1. magnesium silicon nitride (space group P6̄m2, No. 187): GGA-PBEsol atomic volume 9.8 Å³ per atom
2. ordered In₀.₂₅Ga₀.₇₅Se₀.₇₅S₀.₂₅ (space group P3m1, No. 156), uniaxial [0001] strain of +1%: PBE+D3(BJ) (remark: without LO-TO splitting) highest Γ-point phonon frequency 300 cm⁻¹
3. YTaC₂ (space group R3̄m, No. 166): GGA-PBEsol compression modulus 225 GPa
4. Ca₃AsSb (space group Pm3̄m, No. 221), under uniaxial strain of +2.4% in the [110] direction, other dimensions fixed: PBE+D3(BJ) calculated smallest valence-to-conduction band gap at the same k-point 0.388 eV
5. 4H-germanium (space group P6₃/mmc, No. 194): GGA-PBE atomic volume 23.8 Å³ per atom; vs experimental value: Ge (Fd-3m): volume 22.63 Å³/atom (298 K, diffraction)
6. PtAg (space group P6̄m2, No. 187), uniaxial [0001] strain of +2.25%: EAM (force field) E(ε) − E(0) 4.879 meV/atom, uniaxial stress σ (positive in tension) 4.347 GPa
7. hcp Cd (space group P63/mmc), at 1.5 GPa: r2SCAN meta-GGA average DOS within approximately ±0.2 eV of the Fermi level 0.201 states/eV per atom, mean carrier speed at the Fermi energy 15.11 10⁵ m/s
8. GeSi3 (space group P2/m): r2SCAN meta-GGA (remark: without LO-TO splitting) highest Γ-point phonon frequency 504 cm⁻¹; vs experimental value: Si0.75Ge0.25 (diamond-type random alloy, Fd-3m): highest zone-centre phonon 502 cm⁻¹ (film, 300 K, Raman scattering)
9. NaLaZr₂O₆ (space group Fm3̄m, No. 225): r2SCAN+D3(BJ)-ATM formation energy per atom -3.36 eV atom⁻¹
10. RuSb₄ (space group P1̄, No. 2): PET-OMAD-S (machine-learned potential) atomic volume 25.1 Å³ per atom
11. AuIn (space group P3m1), -2% biaxial strain in the (0001) plane: PBE+D3 average DOS within approximately ±0.4 eV of the Fermi level 0.338 states/eV per atom
12. ScGeSbTe₄ (space group P2, No. 3): GGA-PBEsol D_calc 6.072 g/cm³, mean distance to the closest neighbouring atom 2.857 Å, unit cell dimension a 7.158 Å, b 8.420 Å, cell length c 7.204 Å, β (conventional cell) 109.2 °
13. LaScGe (space group I4/mmm, No. 139): r2SCAN meta-GGA formation energy per atom -0.82 eV atom⁻¹
14. V₇Cu₃B₂C₆ (space group P6/mmm, No. 191): GGA-PBE unit cell dimension a 7.665 Å, cell length c 3.187 Å
15. ZrMoN₂ (space group P6̄m2, No. 187): PET-OMAD-S (machine-learned potential) frequency of the lowest Γ-point optical mode (negative values denote imaginary frequencies) 176.9 cm⁻¹
16. diamond (carbon): WC (remark: without LO-TO splitting) highest Γ-point phonon frequency 1304 cm⁻¹; vs experimental value: highest zone-centre phonon 1331 cm⁻¹ (diamond, Raman)
17. α-Bi₂SeO₅, uniaxial [001] strain of +0.5%: PBE+D3(BJ) maximum first-shell Se–neighbour separation r_max 1.754 Å, mean transverse normal strain -0.157 %
18. α-GeTe (space group R3m): r2SCAN meta-GGA calculated smallest valence-to-conduction band gap at the same k-point 0.849 eV
19. ordered CdS₀.₅Te₀.₅ (space group P4/mmm, No. 123): LAK average DOS within approximately ±0.2 eV of the Fermi level 0.102 states/eV per atom
20. KLaHfTiO₆ (space group F4̄3m, No. 216), at 3 GPa: SevenNet-l3i5 (machine-learned potential) atomic volume 12.9 Å³ per atom
21. disilicon dinitride oxide (space group Cmc2₁, No. 36), at 16 GPa: HSEsol calculated smallest valence-to-conduction band gap at the same k-point 7.725 eV
22. LuInO₃ (space group C2/m, No. 12): PBE+D3 calculated smallest valence-to-conduction band gap at the same k-point 2.269 eV
23. β-TaNO, uniaxial [001] strain of -1.2%: GGA-PBE frequency of the lowest Γ-point optical mode (negative values denote imaginary frequencies) 125.6 cm⁻¹
24. γ-nickel, spin-unpolarized: optB88-vdW (remark: doubtful: it includes the strain energy of another functional's geometry) total energy relative to the FM-initialised calculation 52.70 meV per Ni atom
25. Na2Pd3Ni3Ge4 (space group P6/mmm), +0.5% uniaxial strain along [0001]: GGA-PBE average DOS within approximately ±0.4 eV of the Fermi level 0.394 states/eV per atom, E(ε) − E(0) 0.250 meV/atom, uniaxial stress σ (positive in tension) 0.756 GPa
26. ordered In₀.₅Al₀.₅P₀.₅As₀.₅ (space group R3m, No. 160): GGA-PBEsol (remark: doubtful) εs 12.9
27. 4H-SnS2 (space group P63mc): DFT-LDA atomic volume 21.8 Å³ per atom
28. Co₄Pd₃Ni (space group Amm2, No. 38): GGA-PBE average DOS within approximately ±0.2 eV of the Fermi level 1.002 states/eV per atom, spin polarization ratio near the Fermi energy -71.13 %, highest spin moment of any atom 1.859 μ_B
29. SnSi₂O₆ (space group C2, No. 5), +2.4% biaxial strain parallel to (100): GGA-PBEsol atomic volume 14.6 Å³ per atom
30. LuCo₄P₂ (space group P4₂/mnm, No. 136): GGA-PBEsol compression modulus 224 GPa
31. WV₃O₈ (space group Cmmm, No. 65): CHGNet 0.3.0 (machine-learned potential) frequency of the lowest Γ-point optical mode (negative values denote imaginary frequencies) -243.7 cm⁻¹
32. ordered InSbSe₁.₅Te₁.₅ (space group Imm2, No. 44), uniaxial [001] strain of -3%: r2SCAN meta-GGA maximum first-shell Te–neighbour separation r_max 3.273 Å, mean transverse normal strain 0.986 %